Simulation summary

compound  space group  case  functional  remark  result  experiment
Zn2CdS3  Cmc21, no. 36  -  PBE  -  volume 22.0 Å³ per atom  -
Ga3PAsSb  P3m1, no. 156  Se_Sb, sublattice concentration 1/4  PBE  doubtful  substitution energy -0.53 eV  -
LaB2C2  P4/mbm, no. 127  -  PBEsol  -  density 5.410 g/cm³; mean distance to the nearest neighbour 1.787 Å; lattice constant a 5.382 Å; lattice constant c 3.911 Å; mean distance from La to its 16 nearest neighbours 2.835 Å  a = 5.402, c = 3.959 Å (diffraction)
CaMnSn  P4/nmm  (100) surface, 6.7 Å film  PBEsol  not the ground state  work function 3.42 eV  -
CuAu-type NaBi  -  -  AM05  -  volume 28.5 Å³ per atom  -
AlInGa2S6  R3, no. 146  v_S (q = 0) (site 2 of 2), 30-atom host supercell  PBEsol+D3(BJ)  doubtful  calculated widest gap near the Fermi level 1.066 eV; calculated gap between filled and empty levels 1.066 eV  -
Pt2GeSi(001) surface  P21, no. 4  d_slab = 10.9 Å  PBEsol  -  mean distance to the nearest neighbour 2.414 Å; distance between the film's outermost nuclei 8.738 Å; shortest distance between two atoms 2.394 Å  -
CuAuSn  -  film, in (001) orientation,, thickness ≈ 13 Å, indexed as {001} in the underlying tetragonal cell, In substituted for the outermost Sn  PBEsol  doubtful  density of states within about 0.2 eV of the Fermi level 0.398 states/eV per atom  -
TiP-type ZrAs  -  P_As (site 1 of 2), dopant: P, 6.25%  PBE  -  lattice constant a 3.827 Å; lattice constant c 12.92 Å; mean distance from the doped site to its 6 nearest neighbours 2.579 Å; change in volume per atom -0.641 %  -
hexagonal WC  P-6m2, no. 187  B_C, doped at 1 in 18, biaxially strained by -3% in the (0001) plane  PBE  -  lattice constant a 2.836 Å; lattice constant c 2.890 Å; mean distance from the doped site to its 6 nearest neighbours 2.198 Å; change in volume per atom 0.305 %  -
W4S7Se  P3m1, no. 156  P_Se, sublattice concentration 1/4  GFN1-xTB (tight binding)  -  calculated widest gap near the Fermi level 1.051 eV; calculated gap between filled and empty levels 0.000 eV  -
Sb4S3Se3  Pmn21, no. 31  -  r2SCAN+D3(BJ)  -  mean electron effective mass 0.39 electron masses  -
full-Heusler LiPd2Ge  -  Pd_Ge (q = 0), 32 atoms per supercell, pure elements as reference  PBEsol  -  formation energy 1.14 eV  -
K2AgInCl6  Fm-3m  -  PBE  doubtful: it includes the strain energy of another functional's geometry  formation energy -1.35 eV per atom  -
AuGa  Pnma, no. 62  -  PBE  -  calculated band gap 0.00 eV  band gap = 0 eV (B31, a metal, no gap)
InGaP2(11-20) surface  P3m1, no. 156  d_slab = 4.0 Å  HSE06  -  calculated band gap 2.64 eV  bulk InGaP2 (phase not stated): band gap = 1.86 eV (lattice-matched to GaAs; varies with ordering)
In2Al3P4As(100) surface  Imm2, no. 44  d_slab = 8.0 Å  PBEsol  -  calculated band gap 1.31 eV  -
LiH2N  C2, no. 5  v_H (q = 0) (site 1 of 2), 32-atom host supercell  PBE  -  net spin moment of the cell 1 μB  -
normal spinel Zn2SnO4  -  v_Sn (q = 0), 28 atoms per supercell, pure elements as reference  r2SCAN  -  formation energy 9.30 eV  -
Sc2InAlN4  R-3m, no. 166  -  r2SCAN  -  volume 10.9 Å³ per atom  -
Na2LiRh3O6  C2/m, no. 12  Rh_Na (q = 0), 36-atom host supercell  HSE03  -  calculated widest gap near the Fermi level 1.751 eV; calculated gap between filled and empty levels 1.751 eV; net spin moment of the cell 2 μB; largest spin moment on one atom 1.453 μB  -
TaNbAs3P  Cm, no. 8  -  PBE  -  density 8.217 g/cm³; mean distance to the nearest neighbour 2.588 Å; lattice constant a 9.296 Å; lattice constant b 3.377 Å; lattice constant c 13.75 Å; β of the conventional cell 97.30 °  -
HfZrS2Se2  Cm, no. 8  -  r2SCAN+D3(BJ)  -  hole mass (harmonic mean over directions) 0.336 m_e  -
K2Na2H4SeS3  Cm  -  PBE  -  hole mass (harmonic mean over directions) 0.978 m_e; energy of mixing from KNaH2S2 and KNaH2Se2 in the Pm structure 0.347 meV/atom  -
Hf3Si3N8  Pm  -  PBEsol  -  mean electron effective mass 0.68 electron masses  -
TiGe2O6  C2  (001) surface, 17.3 Å film  PBEsol  -  ionization potential 8.36 eV  -
HfTiN2(11-20) surface  P-6m2, no. 187  d_slab = 4.5 Å  PBE  -  density of states within about 0.2 eV of the Fermi level 0.657 states/eV per atom  -
tetragonal GeO2(110) surface  -  d_slab = 6.3 Å  HSE06@PBE  -  ionization potential 9.45 eV  -
GeSeS  I212121, no. 24  -  r2SCAN+D3(BJ)  doubtful: it includes the strain energy of another functional's geometry  energy of mixing from GeSe2 and GeS2 in the I-42d structure 4.501 meV/atom  -
Ti2CoCu  P21/m, no. 11  -  LDA  -  volume 13.0 Å³ per atom  -
In4AlAs2Sb3  Cm  (010) surface, 8.9 Å film  HSE06  -  calculated band gap 1.55 eV  -
Li8Se3S  Pm-3m, no. 221  -  PBEsol  -  density 2.658 g/cm³; mean distance to the nearest neighbour 2.513 Å; lattice constant a 5.874 Å; mean distance from Se to its 8 nearest neighbours 2.559 Å; mean distance from S to its 8 nearest neighbours 2.498 Å  -